Computed values

DFT (r2SCAN) predicts that Al5HfNi2 [I4/mmm, #139] (-4.5% equibiaxial strain in (001), other strain components zero) has a density of states within about 0.2 eV of the Fermi energy of 0.244 states/eV per atom, a strain energy Es of 66.09 meV/atom and a mean biaxial stress (tension positive) of -18.23 GPa.

DFT (LDA) predicts that AsCa [Fm-3m, #225] has a density of states within about 0.2 eV of the Fermi energy of 1.403 states/eV per atom, a mean Fermi speed of 3.249 10⁵ m/s and a ΔE (vs. P-62m phase) of 335.9 meV/atom.

PBEsol+SOC predicts that B2 NiMn [Pm-3m] (+1% biaxial strain in the (001) plane) has a density of states within about 0.2 eV of the Fermi energy of 0.737 states/eV per atom, a maximum local spin moment of 3.421 μB and a highest atom-resolved orbital moment mL in absolute value of 0.045 μB.

mBEEF predicts that BiZr [P213, #198] has a density of states within about 0.2 eV of the Fermi energy of 0.473 states/eV per atom.

PBEsol+SOC gives NiPt [Amm2, #38] (+1% [001] uniaxial strain) a density of states within about 0.2 eV of the Fermi energy of 1.728 states/eV per atom, a maximum local spin moment of 0.753 μB and a highest atom-resolved orbital moment mL in absolute value of 0.105 μB. In experiments on unstrained Ni0.5Pt0.5 (alloy, Fm-3m), the ordered moment is 0.28 μB (for Ni, magnetic diffuse neutron scattering).

MS-PBEl predicts that Ni3O4 [Cmmm] (+3% biaxial strain in the (001) plane) has a density of states within about 0.2 eV of the Fermi energy of 0.741 states/eV per atom.

AM05 gives CrMgRh2 [P4/mmm, #123] a density of states within about 0.2 eV of the Fermi energy of 0.891 states/eV per atom, a mean Fermi speed of 2.143 10⁵ m/s, an electron spin polarization in an energy window around EF of 73.44 % and a maximum local spin moment of 1.898 μB.

DFT (r2SCAN) gives Zr6AlGaN2 [Amm2] a density of states within about 0.2 eV of the Fermi energy of 0.527 states/eV per atom.

DFT-PBEsol gives AgAl4Na2Pd3 [P-4m2, #115] a density of states within about 0.2 eV of the Fermi energy of 0.376 states/eV per atom.

DFT-PBEsol predicts that CuGaMg4 [I422, #97] (+2.4% equibiaxial strain in (110), other strain components zero) has a density of states within about 0.2 eV of the Fermi energy of 0.367 states/eV per atom and a mean biaxial stress (tension positive) of 2.754 GPa.

DFT (LDA) gives AgBi2SnTe4 [P2/m, #10] a density of states within about 0.2 eV of the Fermi energy of 0.602 states/eV per atom.

LDA+U gives CuDy2Ga [P4/mmm, #123] (-1.5% [001] uniaxial strain) (remark: not the ground state) a density of states within about 0.2 eV of the Fermi energy of 0.871 states/eV per atom, a mean Fermi speed of 2.638 10⁵ m/s, an electron spin polarization in an energy window around EF of 16.46 % and a maximum local spin moment of 5.024 μB.

hybrid DFT (HSE06) gives Nb2VMo [P4/mmm] a density of states within about 0.2 eV of the Fermi energy of 0.984 states/eV per atom, a mean Fermi speed of 5.360 10⁵ m/s, a c11 of 320.0 GPa, a c12 of 166.4 GPa, a c13 of 157.8 GPa and a c33 of 300.5 GPa.

DFT (r2SCAN) gives Al4AsN2Sb [P3m1, #156] (at p = 10 GPa) a density of states within about 0.2 eV of the Fermi energy of 0.243 states/eV per atom.

BEEF-vdW predicts that LaMgPt [C2/m, #12] (at p = 2 GPa) has a density of states within about 0.2 eV of the Fermi energy of 0.732 states/eV per atom.

DFT (r2SCAN) gives Ba2IrSe6Sr [Fm-3m, #225] (remark: doubtful: a missing or small moment may come from starting with too little spin, or none) a density of states within about 0.2 eV of the Fermi energy of 1.373 states/eV per atom.